DFT results

| Formula | Space group | Case | experiment | Functional | Remark | Result |
|---|---|---|---|---|---|---|
| hexagonal BaFeO$_3$ | - | - | - | optB88-vdW | - | average DOS within approximately ±0.4 eV of the Fermi level 0.243 states/eV per atom; spin polarisation near the Fermi level -72.17 %; largest local spin magnetic moment μ$_{spin}$ 3.581 μ_B |
| RuRh$_2$Pt | No. 139 | Zn atom occupying a Pt lattice site (Zn$_{Pt}$), 20% Zn | - | DFT (PBEsol) | - | average DOS within approximately ±0.4 eV of the Fermi level 1.071 states/eV per atom |
| Y$_5$TiN$_6$ | No. 12 | P atom occupying a N lattice site (P$_{N}$) (site 1 of 2), 1 in 18 | - | DFT (PBEsol) | - | average DOS within approximately ±0.4 eV of the Fermi level 0.163 states/eV per atom |
| Sr$_2$Ir$_3$AuGa$_4$ | No. 21 | Ge atom occupying a Ga lattice site (Ge$_{Ga}$) (site 1 of 3), 1 in 12 | - | DFT (r2SCAN) | - | average DOS within approximately ±0.4 eV of the Fermi level 0.455 states/eV per atom |
| Hf2SnS5Te | P3m1 | neutral Te interstitial, 36-atom cell | - | HSE06+D3(BJ) | doubtful | average DOS within approximately ±0.4 eV of the Fermi level 0.067 states/eV per atom |
| Nb$_4$VRu | No. 123 | Pt atom occupying a Ru lattice site (Pt$_{Ru}$), 1 in 4 | - | DFT (PBEsol) | - | average DOS within approximately ±0.4 eV of the Fermi level 0.946 states/eV per atom |
| Hf$_3$Zr$_3$ZnBi$_2$ | No. 157 | Si atom occupying a Bi lattice site (Si$_{Bi}$), 1 in 12 | - | DFT (PBEsol) | - | average DOS within approximately ±0.4 eV of the Fermi level 0.648 states/eV per atom |
| BaSc$_2$S$_3$ | No. 164 | Ta atom occupying a Sc lattice site (Ta$_{Sc}$), 1 in 8 | - | DFT (PBEsol) | - | average DOS within approximately ±0.4 eV of the Fermi level 0.411 states/eV per atom |
| Ni$_3$Sn$_4$ | No. 2 | - | - | r2SCAN+rVV10 | - | average DOS within approximately ±0.4 eV of the Fermi level 0.405 states/eV per atom |
| TaW$_4$S$_8$Se$_2$ | No. 1 | - | - | r2SCAN+D3(BJ) | doubtful: the average over energy may be far from the value at the Fermi level itself, and can even change the other way | average DOS within approximately ±0.4 eV of the Fermi level 0.225 states/eV per atom |
| Nb$_2$CSSe | No. 156 | N atom occupying a C lattice site (N$_{C}$), 1 in 7 | - | r2SCAN+SOC | - | average DOS within approximately ±0.4 eV of the Fermi level 0.283 states/eV per atom |
| Ti$_3$CAsN | No. 164 | - | - | DFT (r2SCAN) | - | average DOS within approximately ±0.4 eV of the Fermi level 0.360 states/eV per atom |
| Mg$_2$WRh$_3$ | No. 123 | Ru atom occupying a Rh lattice site (Ru$_{Rh}$) (next to 8 Mg and 4 Rh), 1 in 12 | - | rev-vdW-DF2 | - | average DOS within approximately ±0.4 eV of the Fermi level 0.707 states/eV per atom |
| MnCo$_2$Ge | No. 225 | Zn atom occupying a Mn lattice site (Zn$_{Mn}$), 1 in 8 | - | DFT-LDA | - | average DOS within approximately ±0.4 eV of the Fermi level 0.503 states/eV per atom; spin polarisation near the Fermi level 31.36 %; total magnetic moment per cell 34.98 μ_B; largest local spin magnetic moment μ$_{spin}$ 2.888 μ_B |
| Sc$_2$VAlO$_6$ | No. 146 | - | - | DFT (PBEsol) | - | average DOS within approximately ±0.4 eV of the Fermi level 0.376 states/eV per atom; spin polarisation near the Fermi level 99.99 %; largest local spin magnetic moment μ$_{spin}$ 1.492 μ_B |
| In5Bi | R32 | neutral O interstitial, 24-atom cell | - | mBEEF | doubtful: the cells may differ in a second way, such as a distortion that only some of them made, so their differences needn't come from the stated change | average DOS within approximately ±0.4 eV of the Fermi level 0.443 states/eV per atom |
| Hf$_{12}$Ir$_3$Pt | No. 202 | - | - | DFT (r2SCAN) | - | average DOS within approximately ±0.4 eV of the Fermi level 1.029 states/eV per atom; ΔE$_{mix}$ vs. Pm$\bar{3}$n Hf$_3$Pt and Pm$\bar{3}$n Hf$_3$Ir 0.442 meV/atom |
| 2H-NbS$_2$ | - | Ge atom occupying a S lattice site (Ge$_{S}$), 25% Ge | - | SCAN+rVV10 | - | average DOS within approximately ±0.4 eV of the Fermi level 0.490 states/eV per atom |
| Fe$_2$B | No. 140 | - | ordered moment = 1.9 μB (tetragonal CuAl2-type, for Fe) | DFT (r2SCAN) | - | average DOS within approximately ±0.4 eV of the Fermi level 0.488 states/eV per atom; spin polarisation near the Fermi level -34.09 %; largest local spin magnetic moment μ$_{spin}$ 2.318 μ_B |
| Ti$_3$Mo$_{13}$ | No. 38 | Hf atom occupying a Ti lattice site (Hf$_{Ti}$) (next to 12 Mo and 2 Ti), 1 in 6 | - | SOGGA | - | average DOS within approximately ±0.4 eV of the Fermi level 0.629 states/eV per atom |
| NiAg$_{11}$Sn$_4$ | No. 25 | In atom occupying a Sn lattice site (In$_{Sn}$) (site 1 of 4), 1 in 8 | - | DFT (PBEsol) | - | average DOS within approximately ±0.4 eV of the Fermi level 0.323 states/eV per atom |
| VSb$_3$Rh$_{12}$ | No. 229 | - | - | DFT (PBEsol) | - | average DOS within approximately ±0.4 eV of the Fermi level 0.715 states/eV per atom; ΔE$_{mix}$ vs. Pm$\bar{3}$m VRh$_3$ and Pm$\bar{3}$m SbRh$_3$ 0.547 meV/atom |
| YPt$_2$B$_2$C | No. 139 | neutral vacancy on the C sublattice (V$_{C}$), 30-atom cell | - | DFT (PBEsol) | - | average DOS within approximately ±0.4 eV of the Fermi level 0.321 states/eV per atom |
| MgIr$_4$Zn$_2$Ga | No. 123 | neutral vacancy on the Zn sublattice (V$_{Zn}$) (site 1 of 2), 32-atom cell | - | DFT (r2SCAN) | - | average DOS within approximately ±0.4 eV of the Fermi level 0.670 states/eV per atom |
| Sc$_3$Co$_2$In$_4$ | No. 174 | Mn atom occupying a Co lattice site (Mn$_{Co}$) (6-fold site), 1 in 6 | - | DFT (PBEsol) | - | average DOS within approximately ±0.4 eV of the Fermi level 0.622 states/eV per atom; spin polarisation near the Fermi level -17.06 %; total magnetic moment per cell 3.548 μ_B; largest local spin magnetic moment μ$_{spin}$ 3.154 μ_B |
| L12 Ni$_3$Ge | - | Ga atom occupying a Ge lattice site (Ga$_{Ge}$), 25% Ga | - | DFT (r2SCAN) | - | average DOS within approximately ±0.4 eV of the Fermi level 0.786 states/eV per atom |
| Sc2In4Te3S5 | Pm | - | - | rev-vdW-DF2 | - | average DOS within approximately ±0.4 eV of the Fermi level 0.333 states/eV per atom; ΔE$_{mix}$ vs. R$\bar{3}$m ScIn$_2$Te$_4$ and R$\bar{3}$m ScIn$_2$S$_4$ -4.065 meV/atom |
| TaWMoP$_3$ | No. 187 | vanadium atom occupying a Mo lattice site, 1 in 6 | - | SOGGA | - | average DOS within approximately ±0.4 eV of the Fermi level 0.428 states/eV per atom |
| ZrTiPd | No. 123 | neutral vacancy on the Ti sublattice (V$_{Ti}$), 54-atom cell | - | DFT-LDA | - | average DOS within approximately ±0.4 eV of the Fermi level 0.891 states/eV per atom |
| CuAl2-type Ta2Ni | I4/mcm | Li substituting for Ni, 25% Li | - | HSE12s | - | average DOS within approximately ±0.4 eV of the Fermi level 0.762 states/eV per atom |
| Ti$_5$Mo$_5$Ge$_3$Si$_3$ | No. 8 | Zr atom occupying a Ti lattice site (Zr$_{Ti}$) (next to 2 Ge, 2 Mo, 3 Si and 4 Ti), 1 in 10 | - | hybrid DFT (HSE06) | - | average DOS within approximately ±0.4 eV of the Fermi level 0.400 states/eV per atom |
| ZrTiGe | No. 139 | - | - | rev-vdW-DF2 | - | average DOS within approximately ±0.4 eV of the Fermi level 0.964 states/eV per atom |